In the lab, MgO (Fm-3m) shows a bulk modulus of 160 GPa (NaCl-type cubic, powder, 300 K, synchrotron XRD in diamond-anvil cell). We ran PBE+D3(BJ) on MgO (Fm-3m, #225) and found that its bulk modulus is 155 GPa.
When WMo3S8 (Cm, #8) is calculated with PET-OMat-S+D3(BJ) (machine-learned potential), the bulk modulus is 59 GPa.
We ran SevenNet-0+D3(BJ) (machine-learned potential) on Sb4Se3S3 (Pmn21, #31) and found that its bulk modulus is 25 GPa.
When Al3GaSb4 (P-43m, #215) is calculated with PET-OMAD-S (machine-learned potential), the bulk modulus is 47 GPa.
We ran PET-MAD-S 1.6 (machine-learned potential) on Mo2WO9 (Cmmm, #65) and found that its bulk modulus is 166 GPa.
When Ga3PAsSb (Cm, #8) is calculated with DFT-PBEsol, the bulk modulus is 67 GPa.
We ran SevenNet-l3i5 (machine-learned potential) on HfTiS4 (P21212, #18) and found that its bulk modulus is 77 GPa.
We ran SevenNet-0 (machine-learned potential) on CuZnSe2 (R3m) and found that its bulk modulus is 60 GPa.
We ran PET-OMAD-S (machine-learned potential) on Ag2CuSn (P21/m, #11) and found that its bulk modulus is 100 GPa.
When InF3 (R-3m, #166) is calculated with PET-MAD-S 1.6 (machine-learned potential), the bulk modulus is 100 GPa.
Measurements on Sc (α, close-packed hexagonal, P63/mmc) find a bulk modulus of 56.6 GPa (300 K). We ran DFT-PBEsol on fcc Sc and found that its bulk modulus is 54 GPa.
When AgCuBr2 (R3m) is calculated with PET-OMat-S (machine-learned potential), the bulk modulus is 34 GPa.
We ran GFN1-xTB (tight binding) on Sn4SiGe5 (R3m, #160) and found that its bulk modulus is 59 GPa.
When cubic spinel CdIn2O4 is calculated with DFT-PBE, the bulk modulus is 126 GPa.
When MgZn4S5 (I-4, #82) is calculated with DFT-PBEsol, the bulk modulus is 74 GPa.
We ran DFT-PBEsol on BeZnGe2As2P2 (C2, #5) and found that its bulk modulus is 80 GPa.